Calculated properties

PdAgO2 (P2/m) was studied in r2SCAN, where its bulk modulus B_0 equals 135 GPa.

Within r2SCAN+rVV10, GaCdCuS3 (P-4) is found to have a bulk modulus B_0 of 79 GPa.

anti-CdI2-type Ti2O was studied in r2SCAN, where its mean surface energy of the equilibrium morphology equals 1.91 J/m2, its area fraction of the dominant facet family in the Wulff shape equals 60 %, its equilibrium crystal shape (ECS) flatness equals 1.1, its elongation of the Wulff polyhedron equals 1, its equilibrium crystal shape (ECS) sphericity Ψ equals 0.90 and its formation energy ΔE_f for a 5 nm crystallite equals -1.787 eV per atom.

Within r2SCAN+U+rVV10, MnVOF5·4H2O (P21) is found to have a volumetric mass density of 2.64 g/cm^3 and a formation energy with respect to competing phases of 7 meV/atom.

CoCeGe (P4/nmm) was studied in PBEsol, where its bulk modulus B_0 equals 88 GPa.

Within r2SCAN+rVV10, orthorhombic InS is found to have a volume per atom of 23.7 Å³/atom. Experiment gives it a volume of 23.29 Å³/atom (diffraction).

The (30-1) surface of La6Ir3Ga (P21/m) was studied in r2SCAN, where its E_surf equals 0.71 J/m2.

A (10-10)-oriented surface of Ti3GeN2 (P63/mmc) was studied in the study of adsorption in BEEF-vdW (on RPBE's structures), where its standard deviation of the hydrogen adsorption energy over the BEEF-vdW ensemble equals 0.11 eV.

Within r2SCAN, a (130)-oriented surface of NiHf3O (Cmcm) (no spin) is found to have a workfunction of 3.82 eV.

SnAg2Te2Se (Cmc21) was studied in r2SCANh, where its calculated E_gap equals 0.64 eV.

Cu2BaS2 (I4/mmm) was studied in r2SCAN+rVV10, where its net magnetization equals 0.00 μ_B/atom.

ErRhIn (P-62m) was studied in LDA, where its formation energy from the elements equals -0.79 eV per atom.

Bi24MoSb7Te48 (Cm) was studied in r2SCAN+rVV10, where its modulus of rigidity equals 7 GPa and its modulus of elasticity in tension equals 20 GPa.

A (121)-oriented surface of perovskite RhScO3 was studied in r2SCAN, where its E_surf equals 1.76 J/m2.

A (101)-oriented surface of AlPt2NdSi (P4/nmm) was studied in r2SCAN, where its E_surf equals 1.45 J/m2.

Ga5Ni (I4/mcm) was studied in r2SCAN, where its volume per atom equals 15.8 Å³/atom.

Within r2SCAN, Ir2NiLa2 (Cmce) is found to have a volume per atom of 20.9 Å³/atom.

Within RPBE, Pd5HfSi (P4/mmm) (remark: −0.59 eV on another face) is found to have a ΔE_H (RPBE) of -0.32 eV.

TiRb2TeO6 (Fm-3m) was studied in r2SCAN, where its bulk modulus B_0 equals 164 GPa.

Within r2SCAN, In3Ag8 (C2/m) is found to have a volume per atom of 18.5 Å³/atom.

Within r2SCAN (on a learned potential's structures, which DFT didn't relax again where its forces were small, with any size correction from that potential's own relaxations), La3In5O12 (Ia-3d) (ion: O, by: vacancy, directions: 3) is found to have a 3D percolation barrier for vacancy-mediated O migration of 0.59 eV.

Within r2SCAN, NdB6 (Pm-3m) (remark: 4f moments left out) is found to have a net magnetization of 0.00 μ_B/atom.

Within r2SCAN, HfRa4O6 (R-3c) is found to have a volume per atom of 19.8 Å³/atom.

Within r2SCAN, Co2NbB4 (Immm) is found to have a volume per atom of 8.4 Å³/atom.